DFT results

DFT-PBEsol gives Rh2Pt3Cu2 (space group R3m) (at 8 GPa) a calculated band gap of 0.00 eV.
DFT-PBEsol predicts that ordered Sn2.5Si1.5Pb (space group No. 44) has a calculated band gap of 0.00 eV.
AM05 gives Pd8Li (space group No. 139) (lattice fixed to that of Pd8Cu) a calculated band gap of 0.00 eV.
DFT-HSE06 predicts that NbRu4Al (space group F-43m) has a calculated band gap of 0.00 eV.
DFT-r2SCAN predicts that GaAl3P2As2 (space group Amm2) has a calculated band gap of 1.59 eV.
DFT-PBEsol gives hexagonal iron monogermanide (+1.5% uniaxial strain parallel to [0001]) a calculated band gap of 0.00 eV. In the lab, unstrained FeGe (hexagonal kagome (CoSn type), P6/mmm) shows a band gap of 0 eV (metallic, no gap).
TM gives Fe5RhPt2 (space group No. 156) a calculated band gap of 0.00 eV.
HSE06+D3(BJ) predicts that Ge2C3 (space group No. 74) has a calculated band gap of 0.00 eV.
HISS predicts that EuPt (space group No. 194) has a calculated band gap of 0.00 eV.
HSEsol predicts that PtNiSi (space group No. 129) has a calculated band gap of 0.00 eV. As measured, PtNiSi (P-62m) has a band gap of 0 eV (metallic, no gap).
DFT-HSE06 gives Ag4Zn2SnSiO8 (space group P1) (-2.4% biaxial strain in the (100) plane) a calculated band gap of 1.67 eV.
optB88-vdW predicts that ordered Mg0.75Zn0.25Se0.5Te0.5 (space group No. 160) has a calculated band gap of 1.36 eV.
DFT-HSE06 gives ordered LaAu2ZnAl0.5Ga0.5 (space group No. 21) (+5.4% [100]/[010] shear strain) a calculated band gap of 0.00 eV.
rev-vdW-DF2 predicts that AlB3N3P (space group No. 187) has a calculated band gap of 0.20 eV.
DFT-HSE06 predicts that ordered CuGa0.5Al0.5S2 (space group No. 5) has a calculated band gap of 2.66 eV.
Hartree-Fock predicts that ordered CuScSe1.75S0.25 (space group No. 44) (lattice fixed to that of Cu4In4Se7S) has a calculated band gap of 8.68 eV.
HSE06+D3(BJ) predicts that C13H16Ru (space group P-1) (at 4 GPa) has a calculated band gap of 4.23 eV.
DFT-HSE06 gives Y4Cu2ZnGa (space group No. 166) a calculated band gap of 0.00 eV.
OFR2 gives NaLiZrF6 (space group No. 149) (lattice fixed to that of NaLiTiF6) a calculated band gap of 6.94 eV.
DFT-HSE06 gives Ge3Cl4Br2 (space group P-3m1) a calculated band gap of 3.27 eV.
TPSS predicts that Mg2ZrGeO6 (space group No. 146) has a calculated band gap of 4.15 eV.
DFT-r2SCAN gives ordered HgTe0.5S0.25Se0.25 (space group No. 8) a calculated band gap of 0.00 eV.
SG4 predicts that NbMo3Se7Te (space group No. 156) has a calculated band gap of 0.00 eV.
N12 gives AgFeClBr3 (space group P1) a calculated band gap of 0.80 eV.
DFT-HSE06 predicts that Fe4N3 (space group No. 139) (ferromagnetic (100) sheets with alternating magnetization) has a calculated band gap of 0.00 eV.
DFT-HSE06 gives SrFeBi2O6 (space group No. 146) (spin spiral, turn angle 120°) (remark: doubtful: the k-points may have missed a band edge, or a crossing of bands) a calculated band gap of 0.91 eV.
DFT (LDA) predicts that Sc8ZrN6 (space group R-3) has a calculated band gap of 0.00 eV.
DFT-HSE06 predicts that Mn4Pt2CuAu (space group No. 21) has a calculated band gap of 0.00 eV.
DFT-HSE06 predicts that BaSrCrNbO6 (space group No. 216) (FM) has a calculated band gap of 3.35 eV.
DFT-HSE06 gives ordered TiSSe0.5Te0.5 (space group No. 8) a calculated band gap of 0.00 eV.
SCAN predicts that Mg2GeO4 (space group I-42d) (+3% biaxial strain in the (001) plane, other dimensions held) has a calculated band gap of 3.62 eV. Experimentally, Mg2GeO4 (spinel, Fd-3m) has an optical gap of 5.1 eV (film, spectroscopic ellipsometry).
DFT-HSE06 gives RbFeSe2 (space group No. 15) a calculated band gap of 1.97 eV.